Computed values

At the DFT-HSE06 level, CsAuMnTe2 (space group Cmme) (remark: not the ground state) shows an average volume per atom of 37 Å³/atom. At the DFT-HSE06 level, Cu3VS4 (space group P-43m, cubic) shows an average volume per atom of 18 Å³/atom. In the lab, it shows a volume of 19.59 Å³/atom (diffraction). At the SevenNet-l3i5+D3(BJ) (machine-learned potential) level, RbN3 (space group P4/mmm, tetragonal) shows an average volume per atom of 20 Å³/atom. According to MACE-MPA-0 (machine-learned potential), Si (space group Cmmm) has an average volume per atom of 15 Å³/atom. As measured, Si (Fd-3m) has a volume of 20.02 Å³/atom (diffraction).